First-principles data

compound  symmetry  case  experimental value  method  remark  result
Pd3Co3Pt2Ni2  P4mm, tetragonal  on the lattice of Fe3Co3Pt2Ni2  -  PBEsol  -  DOS near EF (about ±0.2 eV) 1.471 states/eV per atom; DOS spin polarization near EF -37.89 %; largest single-site spin moment (m_max) 1.817 μB
BeZn6Se7  R3m, rhombohedral  -  -  PBEsol  -  bulk modulus B 67 GPa
ordered Hf0.25Zr0.25Ti1.5Ge  Amm2, orthorhombic  -  -  optB86b-vdW  -  DOS near EF (about ±0.4 eV) 0.982 states/eV per atom
Zn2OCl2  Fddd, orthorhombic  -  -  PBEsol  -  volume per atom 16.6 Å3/atom
LaLuP2  Imma, orthorhombic  -  -  r2SCAN  -  formation energy -1.75 eV/atom
PbMgSe2  Pmc21  -  -  PBEsol  doubtful  reciprocal of the direction-averaged inverse hole effective mass 1.371 m₀
HfZrPd6  P4/mmm  -  -  PBEsol  -  volume per atom 15.6 Å3/atom
Cs3FeSe4  I4/mmm, tetragonal  -  -  HSE06  not the ground state  volume per atom 40.9 Å3/atom
MgV2P2O10  C2/m  +1% uniaxial strain along [010]  -  HSE06  -  largest single-site spin moment (m_max) 1.045 μB; energy difference ΔE with respect to the unstrained lattice 0.855 meV per atom; axial stress under uniaxial loading (tensile positive) 2.597 GPa
Mo3Se2S2Te2  Cm, monoclinic  at 4.5 GPa  -  r2SCAN+rVV10  -  unit-cell parameter a 12.69 angstrom; lattice parameter b 3.297 angstrom; c-axis length 9.879 angstrom; density ρ 7.177 g/cc; average nearest-neighbour interatomic distance 2.488 angstrom; smallest first-neighbour distance of sulfur 2.393 angstrom
FeCo4Cu3  Pmmm, orthorhombic  -  -  PBEsol+SOC  -  DOS near EF (about ±0.2 eV) 0.984 states/eV per atom; largest single-site spin moment (m_max) 2.579 μB; highest atom-resolved orbital moment mL in absolute value 0.094 μB
naphthalene (C10H8)  -  at 0.5 GPa  C10H8 (P21/c): a = 5.708, b = 9.068, c = 14.421 Å (single crystal, 173 K, single-crystal X-ray diffraction, on the paper's own axes)  HSE06+D3  -  unit-cell parameter a 7.741 angstrom; lattice parameter b 5.855 angstrom; c-axis length 7.982 angstrom; density ρ 1.293 g/cc; average nearest-neighbour interatomic distance 1.119 angstrom; smallest first-neighbour distance of hydrogen 1.082 angstrom